{"compound": "Rb8Mo3O12(AsO4)", "space_group": "P-1", "system": "(001)-oriented surface, on: anion", "method": "r2SCAN meta-GGA", "adsorption energy of H on an anion [eV]": -2.52}
{"compound": "Ti9In3O2", "space_group": "C2/m", "system": "(001) surface", "method": "r2SCAN meta-GGA", "adsorption energy of F by r2SCAN [eV]": -2.93}
{"compound": "NiGa2", "space_group": "Fm-3m", "method": "RPA on RPBE's orbitals, for r²SCAN's lowest face", "surface energy by the RPA [J/m²]": 1.43}
{"compound": "CuRu3O12", "space_group": "R3c", "method": "r²SCAN+U", "volume [Å³/atom]": 19}
{"compound": "Cs3CoFeWN4", "space_group": "P1", "method": "r2SCAN meta-GGA", "net magnetic moment [μB/atom]": 0.0}
{"compound": "Pt2CuAl", "space_group": "P4/mmm", "system": "(221) surface", "method": "r2SCAN meta-GGA", "work function [eV]": 4.8}
{"compound": "MgFe2O3", "space_group": "P-1", "method": "r²SCAN+U", "shear modulus [GPa]": 84, "Young's modulus [GPa]": 217}
{"compound": "LiTaB3", "space_group": "R-3m", "method": "r²SCAN+rVV10", "net magnetic moment [μB/atom]": 0.0}
{"compound": "Hf11Au6N6", "space_group": "Pmmn", "method": "r2SCAN meta-GGA", "mean linear thermal expansion at 300 K in the full quasi-harmonic approximation by r2SCAN [10⁻⁶/K]": 8.7, "share of the positive part of the expansion at 300 K that modes with a negative Grüneisen parameter cancel, by r2SCAN [%]": 0.00}
{"compound": "HfSnO4", "space_group": "P2/m", "method": "r2SCAN meta-GGA", "net magnetic moment [μB/atom]": 0.0}
{"compound": "Zr36SiO36", "space_group": "Cm", "system": "(130) surface", "method": "DFT (PBEsol)", "surface energy [J/m2]": 1.6}
{"compound": "(103) InCl surface", "space_group": "I-42m", "method": "r²SCAN+rVV10", "surface energy [J/m2]": 0.2}
{"compound": "MoSi2-type Au2Al", "method": "r2SCAN meta-GGA", "shear modulus [GPa]": 30, "Young's modulus [GPa]": 85}
{"compound": "Mg2CdS3", "space_group": "P-3m1", "system": "ion: Mn2+", "method": "a hybrid's calculation of manganese's light (HSE06 ΔSCF on r²SCAN+U's structure, scaled to measurement)", "energy of Mn²⁺'s emission [eV]": 1.9}
{"compound": "Mn3AlC", "space_group": "Pm-3m", "method": "r2SCAN meta-GGA", "shear modulus [GPa]": 78, "Young's modulus [GPa]": 192}
{"compound": "Li3InN2", "space_group": "Ia-3", "method": "G0W0 with spin-orbit coupling", "theoretical band gap [eV]": 2.5}
{"compound": "D019 WIr3", "space_group": "P63/mmc", "method": "r2SCAN meta-GGA", "formation energy [eV/atom]": -0.4}
{"compound": "Han purple (BaCuSi2O6)", "space_group": "I4/mmm", "method": "r²SCAN+U", "bulk modulus [GPa]": 86}
{"compound": "Co4IrPt4", "space_group": "C2/m", "method": "r2SCAN meta-GGA", "net magnetic moment [μB/atom]": 1.2}
{"compound": "Ru2Ir3Sb5Te5", "space_group": "Pc", "method": "r²SCAN+rVV10", "theoretical band gap [eV]": 0.4}
{"compound": "CsHf3ZrN5", "space_group": "P6_3mc", "method": "r²SCAN+rVV10", "shear modulus [GPa]": 103, "Young's modulus [GPa]": 258}
{"compound": "Fe2BeB2", "space_group": "P4/mbm", "method": "r2SCAN meta-GGA", "shear modulus [GPa]": 170, "Young's modulus [GPa]": 412}
{"compound": "Fe5Co6Al", "space_group": "Immm", "method": "r2SCAN meta-GGA", "largest atomic moment [μB]": 3.10, "magnetisation [T]": 2.10, "size of the spin polarisation at Fermi level [%]": 47, "lead of parallel spins over the best other order [meV per magnetic atom]": 194}
{"compound": "BaSrSc2Rh4", "space_group": "P4/mmm", "method": "r2SCAN meta-GGA", "density [g/cm³]": 7.53, "energy above competing phases [meV/atom]": 159, "cohesive energy [eV/atom]": 4.71, "states at Fermi level [per eV per atom]": 0.45}
{"compound": "(010) Ca7Mn16BeAs16 surface", "space_group": "Pm", "method": "r2SCAN meta-GGA", "surface energy [J/m2]": 0.8}
{"compound": "Cs2CrO4", "space_group": "Pnma", "method": "r²SCANh", "theoretical band gap [eV]": 4.4}
{"compound": "VWC", "space_group": "Pna2_1", "method": "r2SCAN meta-GGA", "volume [Å³/atom]": 12}
{"compound": "PrSbTe", "space_group": "P4/nmm", "method": "r2SCAN meta-GGA", "density [g/cm³]": 7.04, "energy above competing phases [meV/atom]": -90, "states at Fermi level [per eV per atom]": 0.23}
{"compound": "SnO", "space_group": "Pca2_1", "method": "r²SCAN+rVV10", "density [g/cm³]": 5.88, "energy above competing phases [meV/atom]": 59, "cohesive energy [eV/atom]": 4.56, "observed": "SnO (tetragonal, P4/nmm): density 6.446 g/cm³, cohesive energy 4.3188 eV per atom (0 K)"}
{"compound": "(H3O)NH4Ge2I6", "space_group": "R3", "method": "r²SCAN+rVV10", "volume [Å³/atom]": 24}
{"compound": "Bi10MnTe7", "space_group": "P3m1", "method": "r²SCAN+rVV10", "formation energy [eV/atom]": -0.2}
{"compound": "CsAgZrS3", "space_group": "Cmcm", "method": "r²SCAN+rVV10", "density [g/cm³]": 4.74, "energy above competing phases [meV/atom]": 33, "cohesive energy [eV/atom]": 4.57}